First-principles data

| formula | space group | case | method | remark | result | measured |
|---|---|---|---|---|---|---|
| Bi2O2Te | I4/mmm | - | r2SCANh | - | formation energy -0.92 eV/atom | - |
| orthorhombic HfCrSi (hafnium chromium silicide) | Pnma, orthorhombic | - | r2SCAN | - | formation energy -0.60 eV/atom | - |
| orthorhombic Rh2InSi (rhodium indium silicide) | Pmmn, orthorhombic | - | r2SCAN+rVV10 | - | volume 16.3 Å³/atom | - |
| tetragonal Nb4WSi3 (niobium tungsten silicide) | I4/mcm, tetragonal | - | r2SCAN | - | mean energy of a set of vacancies 2.29 eV | - |
| Sb8Se3 | R-3m | - | r2SCAN+rVV10 | - | bulk modulus 38 GPa | - |
| CdZn3S4 | I-42m | - | HSE06+D3 | - | calculated band gap 3.04 eV | Cd0.25Zn0.75S (alloy, P63mc): band gap 3.2 eV (film, optical absorption) |
| tetragonal TiPt2Cu intermetallic | P4/mmm, tetragonal | - | r2SCAN | - | volume 14.3 Å³/atom | - |
| Ti12Ni4CdAl8C4 | F-43m | no spin | r2SCAN | - | formation energy -0.56 eV/atom | - |
| CdVO3Cl | Pnma | (010) surface, against: InP | HSE06, as a correction to r2SCAN+rVV10 | about 0.3 eV more on a face of like energy | ionisation energy by HSE06 8.51 eV; electron affinity by HSE06 4.42 eV | - |
| rhombohedral InSnCl3 (indium tin chloride) | R-3, rhombohedral | - | G₀W₀@r2SCAN (with r2SCAN's spin-orbit coupling added) | - | calculated least direct gap by G0W0 with spin-orbit coupling 4.50 eV; calculated excess of the least direct gap over the band gap by G0W0 with spin-orbit coupling 0.09 eV | - |
| CuCd2GaSe4 | I-42m | - | HSE06 | - | volume 25.5 Å³/atom | - |
| rhombohedral RbErS2 (rubidium erbium sulfide) | R-3m, rhombohedral | - | r2SCAN+rVV10 | - | bulk modulus 51 GPa | - |
| orthorhombic CaU2O6 (calcium uranium oxide) | Immm, orthorhombic | - | HSE06 | - | calculated least direct gap 2.56 eV | - |
| trigonal Li7Hg2 intermetallic | P-3m1, trigonal | - | r2SCAN | - | formation energy -0.25 eV/atom | - |
| tetragonal Mg2SiSe4 | I-4, tetragonal | - | HSE06 | - | calculated least direct gap 3.33 eV; calculated band gap with spin-orbit coupling 3.17 eV | - |
| Hf2InC MAX phase | P63/mmc | no spin | r2SCAN | - | formation energy -0.83 eV/atom | - |
| FeCo4Ga3 | P4/mmm | (103) surface | r2SCAN | - | work function 4.42 eV | - |
| monoclinic Ti8O9 (titanium oxide) | C2/m, monoclinic | (11-1) surface | r2SCAN | - | work function 3.21 eV | - |
| orthorhombic Nb2NdO6F | Imma, orthorhombic | - | r2SCAN+rVV10 | 4f moments left out | magnetic moment 0.00 μB/atom | - |
| InMoO4 | Cmmm | - | r2SCAN+U | - | free energy of adsorbed OH 0.15 eV; overpotential of oxygen evolution 1.56 V; free energy of the step from OH to O 0.60 eV; distance from 1.6 eV of the free energy of the step from OH to O 1.00 eV | - |
| tetragonal K2BeSnTe4 (potassium beryllium tin telluride) | I-42m, tetragonal | - | r2SCAN+rVV10 | - | density 4.69 g/cm³; energy above competing phases 26 meV/atom; cohesive energy 3.10 eV/atom | - |
| orthorhombic strontium yttrium oxide(001) slab | Pnma, orthorhombic | - | r2SCAN | - | semilocal electron affinity 1.32 eV; semilocal ionisation energy 5.61 eV | - |
| orthorhombic Bi3TaO7 (bismuth tantalum oxide) | C2221, orthorhombic | - | DD-RSH-CAM with spin-orbit coupling | - | calculated band gap 3.52 eV | - |
| rhombohedral Bi2Sn3Se6 (bismuth tin selenide) | R-3m, rhombohedral | neutral vacant Se site (VSe) | r2SCAN | - | change of the net moment by a vacancy 0.00 μB | - |
| tetragonal Y4Pb2C (yttrium lead carbide) | I4/mmm, tetragonal | - | r2SCAN | - | volume 26.6 Å³/atom | - |
| BaMgO2 | P3121 | - | HSE06 with spin-orbit coupling where it matters, at 300 K | - | density-of-states mass of the electrons in HSE06 0.44 mₑ | - |
| tetragonal CoIr intermetallic | I41/amd, tetragonal | (112) surface | r2SCAN | - | surface energy 2.18 J/m2 | - |
| β-zirconium molybdate | - | - | DD-r2SCANH with spin-orbit coupling | - | calculated band gap 5.13 eV | - |
| trigonal TiPrSbO6 | P312, trigonal | - | r2SCAN | 4f levels left out | calculated band gap 3.46 eV | - |
| orthorhombic Ta3B4 (tantalum boride) | Immm, orthorhombic | - | r2SCAN | - | formation energy -0.83 eV/atom | - |
| trigonal Ba8Bi15NbO48 (barium bismuth niobium oxide) | P312, trigonal | - | r2SCAN | - | magnetic moment 0.00 μB/atom | - |
| ilmenite SnTiO3 | - | - | r2SCAN+U+rVV10 | - | exfoliation energy without the dispersion term 2.4 meV/Å² | - |